| crystal | symmetry | system | theory | remark | result | observed |
|---|---|---|---|---|---|---|
| monoclinic ordered Mg0.4Zn0.2Cd0.4O | #8 | - | HSE06@PBE | - | computed energy band gap 2.38 eV | - |
| Al2In4N4SbP | Cm | - | HSE06 hybrid DFT | - | average DOS within approximately ±0.4 eV of the Fermi level 0.033 states/eV per atom; maximum phonon frequency at Γ (simulation cell) 687.9 cm⁻¹; formation energy referenced to the Imm2 phases of AlIn2N2P and AlIn2N2Sb 16.12 meV per atom | - |
| tetragonal HfPt2Si2 | #139 | neutral vacant hafnium site (Va_Hf), 25-atom cell, μ_i = μ_i(pure element) | TPSS | doubtful: it includes the strain energy of another functional's geometry | ΔE_f 2.28 eV | - |
| tetragonal MnSi2 (manganese disilicide) | #139 | (0 0 1) surface plane, 7.3 Å thick layer | HSE06 hybrid DFT | doubtful | workfunction 4.50 eV | - |
| monoclinic La8P4SeS2 | #12 | - | DFT (PBEsol) | - | E_form -1.73 eV atom⁻¹ | - |
| tetragonal MgGeP2 (magnesium germanium phosphide) | #122 | bismuth substituting for magnesium (Bi_Mg), 1 in every 10 substituted | DFT (PBEsol) | doubtful: the moment doesn't fit the electron count, so bands are partly filled on this k-mesh | computed largest gap near E_F 0.507 eV; computed electronic gap between occupied and empty levels 0.000 eV | undoped MgGeP2 (sphalerite, F-43m): band gap = 2.0 eV |
| NbRh | Pmma | (110) surface, 3.7 Å film | r²SCAN+rVV10 | - | workfunction 3.97 eV | - |
| tetragonal WFe2Ni | #119 | - | DFT (PBEsol) | - | longitudinal sound velocity v_l (polycrystalline) 5.770 km/s; polycrystalline shear wave velocity 3.067 km/s; Θ_D (elastic) 450.6 K | - |
| orthorhombic NaP (sodium monophosphide) | #19 | - | r2SCAN meta-GGA | - | volume per atom 21.1 A^3/atom | volume = 21.60 Å³/atom (diffraction) |
| monoclinic Pb3Sn2S2Te3 | #8 | (0 1 0) surface plane, 6.5 Å thick layer | HSE06 hybrid DFT | - | computed min. direct gap 0.887 eV | - |
| tetragonal AgCu | #123 | (1 1 0) surface plane, 4.1 Å thick layer | SevenNet-l3i5 (machine-learned potential) | - | surface energy σ 1.06 J/m² | - |
| tetragonal Au8Ge | #139 | - | DFT (PBEsol) | - | bulk modulus 157 GPa | - |
| scheelite-type praseodymium arsenate | - | (0 0 1) surface plane, 5.7 Å thick layer | PET-OMat-S (machine-learned potential) | - | surface energy σ 0.64 J/m² | - |
| NbPd14Au | P4/mmm | neutral Au-on-Pd antisite (site 2 of 5), 32-atom cell, from the pure elements | MS1 | doubtful: it includes the strain energy of another functional's geometry | ΔE_f -0.36 eV | - |
| hexagonal Ti3AsSe3 | #176 | (0001) surface plane, 3.5 Å thick layer | HSE06 hybrid DFT | doubtful: this k-mesh is coarse for a metal | electron affinity χ 4.53 eV | - |
| monoclinic ordered MgSiP1.5As0.5 | #5 | - | MACE-MPA-0 (machine-learned potential) | - | E_form -0.41 eV atom⁻¹ | - |
| MgZrPtPd | F-43m | neutral Pt-on-Zr antisite, 32-atom cell | r²SCAN+rVV10 | - | average DOS within approximately ±0.4 eV of the Fermi level 0.532 states/eV per atom | - |
| tetragonal Nb3Ru5B2 | #127 | neutral vacant ruthenium site (Va_Ru) (4-fold site), 40-atom cell, μ_i = μ_i(pure element) | OFR2 | doubtful: it includes the strain energy of another functional's geometry | ΔE_f 2.71 eV | - |
| orthorhombic ordered Si0.5Sn0.5 | #69 | (0 0 1) surface plane, 11.0 Å thick hydrogen-passivated film | r²SCAN+SOC | doubtful: it includes the strain energy of another functional's geometry | γ (relative to bulk and molecular H2) 0.819 J/m² | - |
| tetragonal La12Y3Sc | #123 | neutral vacant lanthanum site (Va_La) (site 3 of 5), calculated in a cell of 32 atoms | r2SCAN meta-GGA | - | mean radial displacement of the defect's first coordination shell (positive outward) 0.023 angstrom; maximum host-atom displacement 0.262 angstrom | - |
| rhombohedral Hf6InN | #148 | (11-20) surface plane, 8.4 Å thick layer | r²SCAN+SOC | - | average DOS within approximately ±0.2 eV of the Fermi level 0.847 states/eV per atom | - |
| Hf2Co6B | - | thin film exposing the (111) face, thickness: approx. 9 Å, indexing: ordered cell | r2SCAN meta-GGA | - | magnetic moment per atom 0.53 Bohr magnetons per atom | - |
| tetragonal AuAl | #129 | neutral interstitial carbon (C_i), 32-atom cell, Al-rich growth conditions | MACE-MPA-0 (machine-learned potential) | - | ΔE_f 2.93 eV | - |
| Ta5NbMo6 | Immm | neutral B interstitial, 24-atom cell | rev-vdW-DF2 | - | average DOS within approximately ±0.4 eV of the Fermi level 0.648 states/eV per atom | - |
| tetragonal CaLaZn | #107 | (1 1 0) surface plane, 10.2 Å thick layer | SG4 | - | workfunction 2.85 eV | - |
| SrCa5Zn6 | Cmmm | (010) surface, 7.8 Å film | HSE06 hybrid DFT | - | average DOS within approximately ±0.2 eV of the Fermi level 0.641 states/eV per atom | - |
| tetragonal ordered PbSe0.75Te0.25 | #123 | - | HSE06 hybrid DFT | - | computed energy band gap 0.53 eV | - |
| Cs2LiIrBr6 | P-3m1 | (11-20) surface, 11.2 Å film | HISS | - | electron affinity χ 3.04 eV | - |
| BaPt3 | R-3m | (10-10) surface, 3.9 Å film | DFT (PBEsol) | - | average DOS within approximately ±0.2 eV of the Fermi level 0.796 states/eV per atom | - |
| tetragonal CrPtPd6 | #123 | gallium substituting for platinum (Ga_Pt), 1 in every 4 substituted | rev-vdW-DF2 | - | average DOS within approximately ±0.4 eV of the Fermi level 1.326 states/eV per atom; spin polarisation of the electronic states near the Fermi level 30.39 %; largest single-site spin moment (m_max) 2.925 μB | - |
| trigonal ZrNb2CN2 | #164 | hafnium substituting for zirconium (Hf_Zr), 1 in every 4 substituted | r²SCAN+rVV10 | - | average DOS within approximately ±0.4 eV of the Fermi level 0.364 states/eV per atom | - |
| triclinic Fr3CsH4O4 | #1 | - | r2SCAN meta-GGA | - | G_Hill 10.29 GPa; E_Hill 26.41 GPa; formation energy referenced to the Cmc21 phases of FrHO and CsHO 1.006 meV per atom; Voigt-Reuss-Hill Poisson ratio ν_VRH 0.283; longitudinal sound velocity v_l (polycrystalline) 2.356 km/s; polycrystalline shear wave velocity 1.296 km/s | - |